Simulation summary

With PET-OMat-S (machine-learned potential), we obtain for MoRu4 (P-6m2, no. 187) ((0001) biaxial strain, ε = -2%) a volume of 13.8 Å³/atom. Calculations on NiSn (Pm-3m) (on the lattice of NiAl) with DFT-PBEsol yield a density of states within about 0.2 eV of the Fermi level of 0.339 states/eV per atom, a mean Fermi velocity of 6.129 10⁵ m/s and a largest spin moment on one atom of 0.000 μB. With MACE-MPA-0 (machine-learned potential), we obtain for BiAl3O6 (R3, no. 146) a shear modulus (Hill average) of 83.53 GPa, a Young's modulus (Hill average) of 215.5 GPa, an elastic constant C11 of 320.0 GPa, an elastic constant C12 of 132.9 GPa, an elastic constant C13 of 84.99 GPa and an elastic constant C33 of 298.9 GPa. Calculations on GeSiN2O (P21, no. 4) ((100) biaxial strain, ε = +1.5%) with GW (G0W0@PBEsol) yield a computed smallest direct gap of 5.502 eV. With DFT-PBEsol, we obtain for ScIn3O6 (R3, no. 146) (uniaxial strain ∥ [11-20]: -1%) an electron effective mass of 0.27 m_e. With PW91, we obtain for pyrargyrite (Ag3SbS3) ((0001) biaxial strain, ε = -0.8%) a hole mass (harmonic mean over directions) of 0.441 m_e. With rev-vdW-DF2, we obtain for Mn2AsP2 (P63/mmc, no. 194) ((11-20) biaxial strain, ε∥ = +2.25%, ε⊥ = 0) a mean distance to the nearest neighbour of 2.311 Å, a shortest distance from As to its first shell of neighbours of 2.487 Å and a longest distance from As to its first shell of neighbours of 2.507 Å. When unstrained Ga0.5In0.5P (alloy, F-43m) is measured, the band gap is 1.9 eV (298 K, direct, random alloy (disordered Ga/In)). With HSE06@PBE, we obtain for CuAu-type Ga0.5In0.5P ((001) biaxial strain, ε∥ = +2.4%, ε⊥ = 0) a computed smallest direct gap of 1.448 eV. Calculations on Ni3Sn4 (C2/m, no. 12) (uniaxial strain ∥ [010]: +0.5%) with DFT-PBE yield a density of states within about 0.2 eV of the Fermi level of 0.445 states/eV per atom, an energy relative to the unstrained cell of 0.130 meV/atom and a uniaxial stress, positive in tension of 0.477 GPa. With DFT-PBEsol, we obtain for SnReS4 (P-6m2, no. 187) (remark: doubtful: it includes the strain energy of another functional's geometry) a formation energy of -0.17 eV/atom. Experiment gives Nb2O5 (C2/c) a volume of 11.91 Å³/atom (diffraction). With DFT-PBEsol, we obtain for Nb2O5 (Cmmm, no. 65) a volume of 13.7 Å³/atom. Calculations on PdPt3Si4 (Pm, no. 6) (in the unit cell of PdNi3Si4) with revPBE yield a density of states within about 0.2 eV of the Fermi level of 0.222 states/eV per atom. Calculations on CoPdSi2 (P21) (+3% biaxial strain in the (100) plane) with DFT (r2SCAN) yield a volume of 12.6 Å³/atom. Experiment gives unstrained ZnS (phase not stated) a static permittivity of 8.32 (298 K, eps11, clamped, at 10 kHz). With DFT-PBEsol, we obtain for wurtzite ZnS (P63mc, no. 186) (uniaxially strained by -3% along [11-20], zero transverse strain) a static dielectric constant of 8.5. With SevenNet-0 (machine-learned potential), we obtain for CdGeNAs (P3m1, no. 156) (2 GPa) a volume of 19.1 Å³/atom. With DFT-PBE, we obtain for Ag5CuIn2 (Pmm2) (+3.6% shear strain between [100] and [001]) a mean distance to the nearest neighbour of 2.879 Å, a shortest distance from Ag to its first shell of neighbours of 2.876 Å and a longest distance from Ag to its first shell of neighbours of 3.041 Å.